| Compound | Space group | Theory | Theoretical band gap [eV] | measured |
|---|---|---|---|---|
| orthorhombic cesium lithium scandium oxide (CsLi2ScO3) | No. 40 | GW (G0W0@r²SCAN) | 5.84 | - |
| monoclinic SeTe2Zn3 | No. 9 | DD-r²SCANH with spin-orbit coupling | 2.30 | - |
| MgBe12C5N2 | R-3m | an optimally tuned hybrid | 2.68 | - |
| normal spinel magnesium indium sulfide | - | G0W0 with spin-orbit coupling | 3.10 | - |
| CaTh4(AsO4)6 | C2 | DD-RSH-CAM with spin-orbit coupling | 7.59 | - |
| monoclinic B3FN2O | No. 4 | HSE | 6.20 | - |
| triclinic AlCa7O48Sr16VW7 | No. 1 | r²SCANh | 3.67 | - |
| rhombohedral cesium hexafluorotantalate | No. 148 | HSE | 8.61 | - |
| weberite-type O7TaY3 | No. 20 | HSE | 5.18 | - |
| KTlI4 | I4mm | r²SCAN+rVV10 | 1.73 | - |
| cubic magnesium tin selenide (Mg2Sn3Se8) | No. 212 | HSE | 1.20 | - |
| monoclinic radium titanium nitride (RaTiN2) | No. 14 | HSE | 2.58 | - |
| orthorhombic MgS4Sb2 | No. 62 | HSE | 1.97 | - |
| cubic beryllium nitride | No. 206 | HSE | 4.57 | Be3N2 (Ia-3): band gap = 3.8 eV (film, ellipsometry) |
| orthorhombic magnesium zinc ruthenium oxide (Mg31Zn8RuO40) | No. 65 | HSE | 2.63 | - |
| triclinic FNi2O11Re3Ru | No. 2 | r²SCAN | 0.00 | - |
| orthorhombic molybdenum trioxide | No. 43 | HSE | 4.36 | MoO3 (α): band gap = 3.0 eV (approximate, reported values vary from 2.7 to 3.2 eV) |
| tetragonal CuPS3 | No. 136 | r²SCAN+rVV10 | 1.35 | band gap = 2.2 eV (298 K, UV-vis diffuse reflectance) |
| orthorhombic N4OTa2Ti | No. 63 | HSE | 2.64 | - |
| hexagonal calcium nickel oxide (CaNi3O6) | No. 182 | r²SCAN+U | 1.09 | - |
| tetragonal AlLiO4Si | No. 82 | HSE | 7.22 | - |
| monoclinic calcium lanthanum nickel oxide (Ca2La2NiO7) | No. 5 | r²SCAN | 1.85 | - |
| monoclinic CaHNaO | No. 6 | r²SCAN | 4.07 | - |
| monoclinic CaGaGeO6Y | No. 4 | DD-r²SCANH with spin-orbit coupling | 6.41 | - |